Simulation summary

Experimentally, V2O5 (Pmmn) has a = 11.493, b = 3.562, c = 4.369 Å (powder X-ray diffraction, on the paper's own axes) and a density of 3.36 g/cm³ (293 K). Within DFT (r2SCAN), alpha-V2O5 [Pmmn] is found to have a length of lattice vector a of 3.549 Å, a b of 11.59 Å, a cell parameter along the c axis of 4.273 Å, a ρ of 3.437 g cm⁻³, an average nearest-neighbour interatomic distance of 1.697 Å and a shortest bond length from V to its first coordination sphere of 1.590 Å.
Ga4AlAs4Sb [Imm2] (-3.6% uniaxial strain along [001]) was studied in GW (G0W0@PBEsol), where its computed direct gap E_g,dir equals 0.745 eV.
Ba3SrO4 [Pm-3m] (+1.5% uniaxial strain along [001]) was studied in HSE06@PBE, where its computed direct gap E_g,dir equals 3.591 eV.
ordered Sc0.5Ga0.5N [P-6m2] was studied in PET-OMat-S (machine-learned potential), where its V/N equals 13 Å3/atom.
Ba2ScTaO6 [Pmm2] (+3% strain applied along the [100] axis) was studied in DFT (PBEsol) (remark: doubtful), where its hole effective mass (harmonic mean over directions) equals 1.653 m₀, its E_strained − E_unstrained equals 9.910 meV atom⁻¹ and its uniaxial normal stress (compression negative) equals 7.617 GPa.
Within DFT (r2SCAN), Zr4CrN5 [I4/m] is found to have an electronic DOS in a window of about ±0.2 eV centered on the Fermi energy of 0.324 states/eV per atom, a spin polarisation near the Fermi level of 17.55 % and a highest spin magnetic moment among all atomic sites of 3.051 μ_B.
Mn2FePtNi4 [Pmm2] (+1.5% biaxial strain in the (010) plane) was studied in MACE-MPA-0 (machine-learned potential), where its E_strained − E_unstrained equals 4.227 meV atom⁻¹ and its mean biaxial stress (tension positive) equals 3.529 GPa.
ordered CdSe0.2Te0.8 [R3m] was studied in DFT (PBEsol), where its E_form equals -0.4 eV atom⁻¹.
As2Te2Se [R3m] was studied in PBE+D3(BJ), where its bulk modulus K equals 51 GPa.
Within DFT (PBE), β′-NbRu (uniaxially strained by +1% along [110], zero transverse strain) (remark: without LO-TO splitting) is found to have a highest optical phonon frequency at Γ of 142 1/cm.
K6BiAs [P4/mmm] was studied in DFT (PBE), where its ρ equals 2.833 g cm⁻³, its average nearest-neighbour interatomic distance equals 3.641 Å, its length of lattice vector a equals 5.970 Å, its cell parameter along the c axis equals 8.525 Å and its average first-shell bond length around the K site equals 3.887 Å.
ordered Cd0.5Zn0.5Te [R3m] ([1-100]–[11-20] shear strain: +1.12%) was studied in DFT (PBEsol), where its electron effective mass m* equals 0.07 m₀.